Computed values

fluorite-type PbF2, +1.5% equibiaxial strain in (111) | LAK | volume per atom 18 Å3/atom [experimental value: unstrained PbF2 (Fm-3m): volume 17.46 Å³/atom (diffraction)]
SnGe2O6 (space group C2), -2.4% biaxial strain in the (001) plane | HSE06@PBE | calculated smallest direct gap 4.498 eV
half-Heusler TiPtSn | r2SCAN meta-GGA | calculated smallest direct gap 1.652 eV
Ca4Se3Te (space group #8) | DFT (PBEsol) | formation energy from the elements -1.6 eV per atom
TiAgGa2 (space group #123) | PET-OMat-S (machine-learned potential) (remark: without LO-TO splitting) | highest phonon wavenumber at q = 0 (without LO–TO splitting) 242 cm^-1
GePbCSn (space group #115) | DFT (PBE) | volume per atom 24 Å3/atom
Pb2MgSe3 (space group #164) | PET-MAD-S 1.6 (machine-learned potential) | formation energy from the elements -0.9 eV per atom
Au2CuSn (space group #156) | DFT (PBE) | mass per unit volume 12.53 g/cc | mean distance to the closest neighbouring atom 2.729 angstrom | a-axis lattice constant 3.268 angstrom | length of lattice vector c 8.256 angstrom | average Au-site bond length (12 nearest neighbors) 3.050 angstrom
In2PSb (space group P3m1) | RPBE (remark: without LO-TO splitting) | highest phonon wavenumber at q = 0 (without LO–TO splitting) 275 cm^-1
wurtzite GaSb (space group #186) | DFT (PBE) | formation energy from the elements -0.2 eV per atom [experimental value: GaSb (F-43m): formation enthalpy -41.8 kJ/mol (298 K)]
ScGa2AlO6 (space group Cm), at 5 GPa | SevenNet-0+D3(BJ) (machine-learned potential) | volume per atom 10 Å3/atom
InGa4As2Sb3 (space group I-4m2), +2.4% biaxial strain in the (001) plane, other dimensions held | DFT (PBEsol) | mean distance to the closest neighbouring atom 2.618 angstrom | minimum first-shell distance around Ga 2.562 angstrom | longest Ga–X distance (X = first-shell neighbor) 2.669 angstrom
MoSSe (space group #8), at a pressure of 2 GPa | PBE+D3(BJ) | longest Se–X distance (X = first-shell neighbor) 2.522 angstrom | volume strain εV -3.456 %
NbMo2PtS8 (space group P-6m2) | PBE+D3(BJ) | volume per atom 18 Å3/atom
TaNb3C2N2 (space group #8) | DFT (PBE) (remark: doubtful: it includes the strain energy of another functional's geometry) | formation energy from the elements -0.7 eV per atom
SrHfP2 (space group R-3m), at 1.5 GPa | DFT-LDA | DOS near EF (about ±0.2 eV) 0.161 states/eV per atom | average Fermi velocity 6.407 10⁵ m/s